| compound | space group | method | remark | result | experimental value |
|---|---|---|---|---|---|
| calcium orthostannate (Ca2SnO4) | Pbam | evGW0 from PBE | - | least direct gap by evGW0 5.18 eV | band gap = 5.05 eV |
| CdCeF6 | P21/m | r2SCAN+U | - | magnetic moment 0.00 μB per atom | - |
| NO2 | P21/m | r2SCAN+D4 | - | formation energy -0.11 eV per atom | - |
| PdBaC2 | P4/nmm | r²SCAN | - | bulk modulus 59 GPa | - |
| U3ThCs2O12 | Fmmm | r²SCAN | - | volume 17.9 Å³ per atom | - |
| Sc2BiKSe6 | Cm | HSE06+D3 | - | calculated least direct gap 2.17 eV; density 5.23 g/cm³; energy above competing phases 56 meV/atom | - |
| HgNa4P2 | R-3m | HSE | - | volume 26.4 Å³ per atom | volume = 26.32 Å³/atom (diffraction) |
| Sn2Cs | P63/mmc | r²SCAN | - | density 4.87 g/cm³; energy above competing phases 51 meV/atom; cohesive energy 2.66 eV/atom; states at Fermi level 0.44 per eV per atom | - |
| RhLiSe2 | Pnnm | r2SCAN+rVV10 | - | volume 16.7 Å³ per atom | - |
| Cs2NaMoF6 | Fm-3m | r2SCAN+U | - | volume 17.3 Å³ per atom | - |
| AlNi2Co2Ce | Cmmm | r²SCAN | the magnetic order is undecided | magnetic moment 0.00 μB per atom | - |
| Bi2ZnBa | Imm2 | r²SCAN | - | magnetic moment 0.00 μB per atom | - |